NaBaCoH$_{6}$ in P4/nmm / a symmetry test for piezoelectricity / size of the longitudinal piezoelectric coefficient d along c 0.0 pC/N / largest coupling of a longitudinal thickness vibration 0.0 % / largest longitudinal piezoelectric strain coefficient 0.0 pC/N / largest longitudinal piezoelectric stress coefficient 0.00 C/m² / largest transverse coefficient e31,f of a clamped film 0.00 C/m² / largest longitudinal piezoelectric voltage coefficient 0 mV m/N
Zn(CN)2 in P-43m / HSE06 / calculated band gap 7.70 eV
AgAuH$_{2}$S$_{2}$ in P2/c / r2SCAN+D4 / magnetic moment 0.00 μB per atom
Pd$_{5}$HgIn$_{4}$ in R-3m, wavelength: 800, thickness: 10 / PBEsol, from the optical spectrum / plasma energy of the free electrons 7.36 eV
CaZn$_{2}$P$_{2}$ in P-3m1 / DD-RSH-CAM with spin-orbit coupling / calculated excess of the least direct gap over the band gap by DD-RSH-CAM 0.53 eV
Y2HgZn3 in P6/mmm / PBE / volume 21.4 Å³ per atom
Ge$_{3}$TeI$_{2}$Br$_{2}$ in C2 / r2SCAN+rVV10 / density 5.00 g/cm³ / cohesive energy 2.88 eV/atom
C11b Zr$_{2}$Cu / r2SCAN / density 7.05 g/cm³ / energy above competing phases -25 meV/atom / cohesive energy 5.22 eV/atom / states at Fermi level 0.53 per eV per atom
TbRe2SiC in Cmcm / r2SCAN / density 12.24 g/cm³ / energy above competing phases -33 meV/atom / states at Fermi level 0.43 per eV per atom
Li2BeSi in P63/mmc / PBEsol / density 1.56 g/cm³ / states at Fermi level 0.10 per eV per atom
antiperovskite Ti$_{3}$TlC / PBEsol / magnetic moment 0.00 μB per atom
Zr$_{2}$PCl$_{2}$ in P-3m1 / optB86b-vdW / volume 21.4 Å³ per atom
famatinite Cu3SbS4 in I-42m / r2SCAN / density 4.72 g/cm³ / cohesive energy 3.57 eV/atom; vs experiment: density = 4.57 g/cm³ (famatinite)
LuThS2 in R-3m / linear response in PBEsol / electron-phonon coupling λ 0.31
Na$_{2}$ZnSe$_{2}$ in Ibam / HSE06 / calculated band gap 2.94 eV; vs experiment: band gap = 2.9 eV (powder, diffuse reflectance)
MgMoO$_{4}$ in Cmcm / r2SCAN (remark: without LO-TO splitting) / highest zone-center phonon 971 cm⁻¹
dolomite-type Mg$_{0.5}$Cd$_{0.5}$CO$_{3}$ / r2SCAN / density-of-states mass of the electrons 1.35 mₑ / electron mass in the lightest direction 0.64 mₑ / electron mass in the heaviest direction 6.26 mₑ / electrons' distance to the next band at their edge 1.55 eV / density-of-states mass of the holes 14.62 mₑ / hole mass in the lightest direction 2.47 mₑ
rhombohedral LaMnO$_{3}$ / r2SCAN / magnetic moment 0.80 μB per atom
PbTiGeO$_{5}$ in P1 / r2SCAN / calculated least direct gap 2.74 eV
HfTiSn in P6$_{3}$/mmc / r2SCAN / magnetic moment 0.00 μB per atom
KNa$_{4}$Au in P4/mmm / r2SCAN / width of the hyperbolic range of photon energy 0.00 eV / chroma C* 12 / lightness L* 84 / redness a* 12 / yellowness b* -3 / least plasma energy over polarisations 4.14 eV
Os$_{2}$Rh in Cmcm / PBE / calculated band gap 0.00 eV
InCr$_{3}$Se$_{6}$ in R-3 / r2SCAN / magnetic moment 0.90 μB per atom
Cs$_{2}$BrClF$_{8}$ in Immm / r2SCAN / magnetic moment 0.00 μB per atom